[DFT-r2SCAN] Cu3Mg2Gd [P4/mmm, #123]: calculated VBM–CBM gap = 0.0 eV
[DFT-HSE06] TeO2 [P42/ncm]: calculated VBM–CBM gap = 4.1 eV [experiment: TeO2 (P41212): band gap 3.58 eV (powder, 295 K, diffuse reflectance)]
[DFT-HSE06] KRbO [P4/nmm, #129]: calculated VBM–CBM gap = 3.0 eV
[DFT-HSE06] Ga2CuLiSe4 [I-4, #82]: calculated VBM–CBM gap = 2.1 eV
[r2SCAN+D4] HgHCl [P4/nmm, #129]: calculated VBM–CBM gap = 4.5 eV
[G0W0 with spin-orbit coupling] Ba3P2O8 [R-3m, #166]: calculated VBM–CBM gap = 8.3 eV
[DFT-HSE06] MgZr2I6 [P-3m1]: calculated VBM–CBM gap = 1.1 eV
[DFT-r2SCAN] GdNi2As2 [P4/nmm]: calculated VBM–CBM gap = 0.0 eV
[DFT-r2SCAN] Pd5Rh8Te5 [I4/m, #87]: calculated VBM–CBM gap = 0.0 eV
[HSEsol] ScCuBaTe3 [Cmcm, #63]: calculated VBM–CBM gap = 0.8 eV
[r2SCAN+U] K2CoVO5H [Cc, #9]: calculated VBM–CBM gap = 2.9 eV
[r2SCAN+rVV10] AgInGeS4 [I-4]: calculated VBM–CBM gap = 2.0 eV
[DFT-HSE06] ordered Sr0.5Ca0.5Se [I41/amd, #141]: calculated VBM–CBM gap = 3.0 eV
[r2SCAN+rVV10] MoNaCs2Br6 [Fm-3m, #225]: calculated VBM–CBM gap = 2.2 eV
[DD-RSH-CAM with spin-orbit coupling] CdRbAs [P63/mmc, #194]: calculated VBM–CBM gap = 0.5 eV
[DFT-HSE06] LiBeSO4F [P21/m, #11]: calculated VBM–CBM gap = 8.7 eV
[HSEsol] Rb2TaO2N [Cmcm]: calculated VBM–CBM gap = 3.8 eV
[r2SCAN+rVV10] Pt3Gd5Li3Te9 [P31m, #157]: calculated VBM–CBM gap = 0.7 eV
[DFT-PBE] Co6PrB3 [R32, #155] (remark: 4f levels left out): calculated VBM–CBM gap = 0.0 eV
[r2SCAN+rVV10] In2Ag2GeS6 [Cc, #9]: calculated VBM–CBM gap = 1.3 eV [experiment: band gap 1.96 eV (monoclinic)]
[DFT-HSE06] AcSI [R-3m, #166]: calculated VBM–CBM gap = 4.0 eV
[r2SCAN+rVV10] UPdSb [P63mc]: calculated VBM–CBM gap = 0.0 eV [experiment: UPdSb (CaIn2 type, P63/mmc): band gap 0 eV (a metal, no gap)]
[DFT-r2SCAN] ordered Sr0.75Ca0.25VO3 [I4/mmm, #139]: calculated VBM–CBM gap = 0.0 eV
[DFT-HSE06] Ba2CeZrO6 [C2/m]: calculated VBM–CBM gap = 4.2 eV
[DFT-r2SCAN] Hf2CoP [P21/m]: calculated VBM–CBM gap = 0.0 eV
[r2SCAN+D4] Si2N2H3Cl13 [P1, #1]: calculated VBM–CBM gap = 2.7 eV
[DFT-r2SCAN] Ni2CsS2 [I4/mmm, #139]: calculated VBM–CBM gap = 0.0 eV
[DFT-HSE06] AlH3 [R-3c, #167]: calculated VBM–CBM gap = 3.5 eV [experiment: optical gap 3.72 eV (powder, UV-vis diffuse reflectance absorption edge)]
[DFT-r2SCAN] antiperovskite La3InN [Pm-3m]: calculated VBM–CBM gap = 0.0 eV
[DFT-r2SCAN] Sn2VScLi2 [P-3m1, #164]: calculated VBM–CBM gap = 0.0 eV
[DFT-r2SCAN] PtNaKAs2 [Cmcm, #63]: calculated VBM–CBM gap = 0.4 eV
[HSEsol] AlNaS2 [Pmc21, #26]: calculated VBM–CBM gap = 3.5 eV